Calculated properties

compound & symmetry & system & functional & remark & result & observed \\
\hline
NbTiSi2 & #38 & - & r²SCAN & - & calculated energy gap 0.00 eV & - \\
ZrTa2C & #65 & - & r²SCAN & - & maximum distance from C to its first-shell neighbors 2.417 angstrom & - \\
ordered Sn0.125Si0.875C & #115 & - & GGA-PBEsol & - & average electron effective mass 0.35 m0 & - \\
KSbS2 & #15 & +1.5% uniaxial strain parallel to [010] & LDA & - & calculated direct band gap 1.560 eV & unstrained KSbS2 (C2/c): band gap 1.67 eV (polycrystal, 300 K, database entry flagged as not calculated) \\
Ba2IrPdO6 & Fm-3m & - & LDA & not the ground state; doubtful: a missing or small moment may come from starting with too little spin, or none & net magnetic moment μ 0.00 μB/atom & - \\
zinc-blende aluminum arsenide & - & at a pressure of 6 GPa & PET-OMAD-S (machine-learned potential) & - & polycrystalline shear modulus in the Voigt-Reuss-Hill approximation 35.65 GPa; Young's modulus E in the Hill approximation 95.00 GPa; elastic stiffness constant C11 124.0 GPa; elastic stiffness constant C12 79.75 GPa; elastic stiffness constant C44 49.08 GPa; Poisson's ratio νH in the Hill approximation 0.332 & AlAs (F-43m) at ambient pressure: shear modulus 44 GPa, Young's modulus 116 GPa; AlAs (cubic, F-43m) at ambient pressure: C44 59.4 GPa (298 K); AlAs (zinc blende, F-43m) at ambient pressure: C12 57.2 GPa (300 K); AlAs (zincblende, F-43m) at ambient pressure: C11 119.9 GPa, Poisson's ratio 0.26 \\
Ti3O & R-3c & - & SevenNet-l3i5 (machine-learned potential) & - & maximum phonon frequency at Γ (simulation cell) 314.5 cm⁻¹ & - \\
HfFeIrAl & #216 & fixed HfFeIrIn cell & GGA-PBEsol & - & net magnetic moment μ 0.00 μB/atom & - \\
Ti2Pt3 & #139 & - & LDA & - & average DOS within approximately ±0.2 eV of the Fermi level 0.932 states/eV per atom & - \\
NaHgBiBr3Cl3 & #1 & - & r²SCAN & - & directionally averaged hole effective mass (harmonic mean) 2.037 m0 & - \\
Ba2CuO2F & #166 & - & vdW-DF-cx & - & lowest optical-branch frequency at the BZ center (negative for an imaginary mode) 45.67 cm⁻¹ & - \\
Ta2Rh2In & #139 & - & HSE & - & average DOS within approximately ±0.2 eV of the Fermi level 0.419 states/eV per atom & - \\
Rh2Ga2Ge & #164 & - & r²SCAN & without LO-TO splitting & highest optical phonon frequency at Γ 232 cm⁻¹ & - \\
Mg4AuCu & I422 & - & GGA-PBEsol & - & average volume per atom 18.7 A^3/atom & - \\
RuCoNiAl3 & #99 & - & GGA-PBEsol & doubtful & ħω_p,c 3.393 eV & - \\
Mo2NiRh & Cmmm & - & HISS & - & calculated energy gap 0.00 eV & - \\